DFT results

Q: What does hybrid DFT (HSE06) give for trigonal Na2CdTeS (No. 156)?
A: The theoretical smallest valence-to-conduction band separation at the same k-point is 2.21 eV.

Q: What does r²SCAN+U give for trigonal BaAg2MnV2O8 (No. 147)?
A: The theoretical smallest valence-to-conduction band separation at the same k-point is 2.56 eV.

Task: estimate the hybrid DFT (HSE06) result for weberite-type La3NbO7 (No. 62).
Answer: theoretical smallest valence-to-conduction band separation at the same k-point 4.62 eV, ρ_calc 6.21 g/cc and energy above the convex hull of competing phases -30 meV per atom

Task: estimate the r²SCAN0 result for cubic BaTaF7 (No. 205).
Answer: theoretical smallest valence-to-conduction band separation at the same k-point 9.45 eV, ρ_calc 6.23 g/cc and energy above the convex hull of competing phases -157 meV per atom

Q: What does hybrid DFT (HSE06) give for rhombohedral Mg3NiO4 (No. 166)?
A: The theoretical smallest valence-to-conduction band separation at the same k-point is 5.41 eV, the ρ_calc is 4.40 g/cc and the energy above the convex hull of competing phases is 13 meV per atom.

Task: estimate the hybrid DFT (HSE06) result for orthorhombic Na3AlP2 (No. 72).
Answer: theoretical smallest valence-to-conduction band separation at the same k-point 2.34 eV

Task: estimate the hybrid DFT (HSE06) result for monoclinic CdGa4P4S (No. 8).
Answer: theoretical smallest valence-to-conduction band separation at the same k-point 2.43 eV, theoretical energy gap including spin-orbit interaction 2.40 eV, ρ_calc 4.27 g/cc and energy above the convex hull of competing phases 35 meV per atom

Task: estimate the hybrid DFT (HSE06) result for Sc2Te3 (R-3m).
Answer: theoretical smallest valence-to-conduction band separation at the same k-point 1.96 eV and ρ_calc 4.98 g/cc
Experiment gives Sc2Te3 (phase not stated) a density of 5.29 g/cm³.

Task: estimate the HSEsol result for orthorhombic BiInTe (No. 62).
Answer: theoretical smallest valence-to-conduction band separation at the same k-point 0.88 eV, ρ_calc 7.38 g/cc and energy above the convex hull of competing phases -7 meV per atom

Q: What does HSE06+D3 give for orthorhombic As2SO6 (No. 18)?
A: The theoretical smallest valence-to-conduction band separation at the same k-point is 6.07 eV, the ρ_calc is 3.65 g/cc and the energy above the convex hull of competing phases is -27 meV per atom.

Task: estimate the hybrid DFT (HSE06) result for orthorhombic In5As3S3 (No. 25).
Answer: theoretical smallest valence-to-conduction band separation at the same k-point 1.00 eV

Task: estimate the DFT (r2SCAN) result for orthorhombic CdZn2S3 (No. 36).
Answer: theoretical smallest valence-to-conduction band separation at the same k-point 2.27 eV

Task: estimate the hybrid DFT (HSE06) result for orthorhombic bismuth tantalate (No. 52).
Answer: theoretical smallest valence-to-conduction band separation at the same k-point 4.57 eV, ρ_calc 9.04 g/cc and energy above the convex hull of competing phases -34 meV per atom
Experiment gives BiTaO4 (phase not stated) a density of 9.149 g/cm³ (from XRD lattice parameters). Experiment gives BiTaO4 (P-1) a band gap of 3.06 eV (powder, UV-vis diffuse reflectance).

Task: estimate the r²SCANh result for cubic Mg3ZnSe4 (No. 215).
Answer: theoretical smallest valence-to-conduction band separation at the same k-point 3.37 eV, theoretical energy gap including spin-orbit interaction 3.24 eV, ρ_calc 3.72 g/cc and energy above the convex hull of competing phases 16 meV per atom

Q: What does hybrid DFT (HSE06) give for monoclinic CdSbS2Br (No. 12)?
A: The theoretical smallest valence-to-conduction band separation at the same k-point is 2.38 eV.

Task: estimate the hybrid DFT (HSE06) result for monoclinic PbZrO4 (No. 13).
Answer: theoretical smallest valence-to-conduction band separation at the same k-point 3.45 eV